Calculated properties

DFT-PBEsol predicts that a 2D sheet of BiSb3Se2TeS3 (remark: doubtful) has an ionization potential of 5.28 eV. As measured, GaSe (P-6m2) has an ionisation energy of 5.4 eV (ultraviolet photoemission in ultrahigh vacuum). DFT (LDA) gives a sheet of GaSe in P-6m2 (3 layers) an ionization potential of 5.47 eV. DFT (LDA) predicts that MgGeO2(001) in Pnma, no. 62 (5.0 Å thick film) has an ionization potential of 6.18 eV. HSE06@PBE gives InGa2P3(100) in I-4m2, no. 119 (3.9 Å thick film) an ionization potential of 5.74 eV. HSE06@PBE predicts that the (11-20) surface of MgZnS2 in R3m (3.9 Å film) has an ionization potential of 7.21 eV. DFT-PBEsol gives the (110) surface of vacancy-ordered double perovskite Cs2SnCl6 in Fm-3m (11.0 Å film) an ionization potential of 7.13 eV. HSE06@PBE gives a 2D sheet of ordered In0.5Ga0.5S0.5Se0.5 in R3m, no. 160 (thickness 1 layer) (remark: doubtful) an ionization potential of 6.40 eV. DFT-PBE predicts that SrCaGe(100) in Pnma, no. 62 (8.2 Å thick film) has an ionization potential of 2.16 eV. PBE+SOC predicts that a sheet of BiSc3Se2TeS3 (remark: doubtful) has an ionization potential of 5.98 eV. DFT-r2SCAN predicts that a 2D sheet of H2CdO2 has an ionization potential of 4.67 eV. DFT-PBEsol predicts that magnesium germanium nitride(11-20) in R3m, no. 160 (6.4 Å thick film) has an ionization potential of 5.09 eV. LDA+U gives ordered Zr0.5Ti0.5O2(100) in I-4m2, no. 119 (7.8 Å thick film) an ionization potential of 6.90 eV. DFT (LDA) gives ordered GaP0.8Sb0.2(100) in I-4m2, no. 119 (7.9 Å thick film) an ionization potential of 4.69 eV. DFT-PBE predicts that a 2D sheet of BiSb3Te4Se2 (remark: doubtful) has an ionization potential of 5.12 eV. DFT-PBE predicts that scheelite-type lutetium vanadate(001) in I41/a, no. 88 (11.0 Å thick film) has an ionization potential of 7.37 eV. DFT-PBE gives ordered In0.5Ga0.5As0.5Sb0.5(11-20) in R3m, no. 160 (8.8 Å thick film) an ionization potential of 4.74 eV.